Computed values

Task: estimate the DFT-HSE06 result for GeTe in Pnma.
Answer: calculated minimum direct band gap 0.82 eV

Task: estimate the DFT-HSE06 result for Sm3NbO7 in Amm2 (remark: 4f levels left out).
Answer: calculated minimum direct band gap 4.50 eV

Task: estimate the DFT-HSE06 result for monoclinic Cl3H3MgS in Pm.
Answer: calculated minimum direct band gap 5.63 eV and density 2.10 g cm⁻³

Q: What does DFT-HSE06 give for SrGeTeO6 in P312?
A: The calculated minimum direct band gap is 5.32 eV.

Q: What does DFT-HSE06 give for tetragonal IRaTe in P4bm?
A: The calculated minimum direct band gap is 1.49 eV.

Task: estimate the DFT-r2SCAN result for half-Heusler CoHfSb.
Answer: calculated minimum direct band gap 2.06 eV

Task: estimate the DFT-HSE06 result for Zn4Be3Si3O12S in P-43n.
Answer: calculated minimum direct band gap 5.90 eV

Task: estimate the DFT-HSE06 result for hexagonal NaPSn in P63mc.
Answer: calculated minimum direct band gap 1.72 eV

Q: What does r2SCAN+rVV10 give for orthorhombic O2Te in Pna21?
A: The calculated minimum direct band gap is 3.88 eV.
In experiments on O2Te (alpha-O2Te (paratellurite), P41212), the smallest direct gap is 3.79 eV (powder, diffuse reflectance spectroscopy).

Q: What does r2SCAN+rVV10 give for tetragonal IS2Tl5 in I4/mcm?
A: The calculated minimum direct band gap is 0.97 eV.

Q: What does DFT-HSE06 give for AsSI in P21/c?
A: The calculated minimum direct band gap is 2.73 eV.

Task: estimate the rev-vdW-DF2 result for monoclinic Cd3Cl6Hf in C2/m.
Answer: calculated minimum direct band gap 1.70 eV

Task: estimate the DFT-HSE06 result for cubic Cl3CsIn in Fm-3m.
Answer: calculated minimum direct band gap 2.59 eV
Experimentally, Cl3CsIn (charge-ordered distorted double perovskite, I4/m) has an optical gap of 3.0 eV (300 K, optical absorbance).

Q: What does DFT-r2SCAN give for hexagonal CFHgKO3 in P-6?
A: The calculated minimum direct band gap is 3.17 eV.

Task: estimate the DFT-HSE06 result for monoclinic KP2S6Sb in P21.
Answer: calculated minimum direct band gap 3.25 eV
Experimentally, it has an optical gap of 2.9 eV (give or take 0.1, at room temperature, by diffuse reflectance, on a powder).

Task: estimate the DFT-HSE06 result for monoclinic Cl6ITa in C2.
Answer: calculated minimum direct band gap 3.00 eV

Task: estimate the DFT-HSE06 result for cubic CsF3O3Ti2 in F-43m.
Answer: calculated minimum direct band gap 5.54 eV, density 4.06 g cm⁻³ and formation energy with respect to competing phases 11 meV per atom

Q: What does DFT-HSE06 give for orthorhombic IOSc in Pmmn?
A: The calculated minimum direct band gap is 3.37 eV.

Q: What does HSE06+D3 give for CuSbSe2 in Pnma?
A: The calculated minimum direct band gap is 0.78 eV, the density is 6.51 g cm⁻³ and the formation energy with respect to competing phases is 81 meV per atom.

Task: estimate the DFT-HSE06 result for triclinic Br3Cl2O4Y in P-1.
Answer: calculated minimum direct band gap 2.58 eV

Q: What does DFT-HSE06 give for orthorhombic BrScSe in Pmmn?
A: The calculated minimum direct band gap is 2.44 eV.

Task: estimate the DFT-HSE06 result for rhombohedral NaNdS2 in R-3m (remark: 4f levels left out).
Answer: calculated minimum direct band gap 3.72 eV

Q: What does DFT-HSE06 give for orthorhombic BaMgS2 in Cmc21?
A: The calculated minimum direct band gap is 3.44 eV.

Task: estimate the DFT-HSE06 result for beta-I2Zr.
Answer: calculated minimum direct band gap 0.73 eV
When it is measured, the band gap is 0.1 eV (β (WTe2 type), approximate, electrical).

Q: What does DFT-HSE06 give for triclinic CsI2O4Sb3 in P1?
A: The calculated minimum direct band gap is 3.04 eV.

Q: What does DFT-HSE06 give for monoclinic S2SbTl in C2/c?
A: The calculated minimum direct band gap is 2.00 eV, the density is 5.38 g cm⁻³ and the formation energy with respect to competing phases is 15 meV per atom.
When S2SbTl (P-1) is measured, the smallest direct gap is 1.69 eV (300 K, reflectivity). When S2SbTl (weissbergite, P-1) is measured, the density is 6.1 g/cm³ (X-ray).

Task: estimate the DFT-HSE06 result for trigonal BaF6KSc in P3.
Answer: calculated minimum direct band gap 9.29 eV

Q: What does r2SCAN+rVV10 give for tetragonal F2Sr2Tl in I4/mmm?
A: The calculated minimum direct band gap is 0.57 eV.

Task: estimate the DFT-HSE06 result for rhombohedral Cl2ILi in R-3m.
Answer: calculated minimum direct band gap 1.85 eV

Task: estimate the DFT-HSE06 result for orthorhombic CdCsLuTe3 in Cmcm.
Answer: calculated minimum direct band gap 2.27 eV

Task: estimate the DFT-HSE06 result for orthorhombic Cd2O4Pb in Pbam.
Answer: calculated minimum direct band gap 1.27 eV

Task: estimate the DFT-HSE06 result for SiBr2Cl4 in P1.
Answer: calculated minimum direct band gap 2.22 eV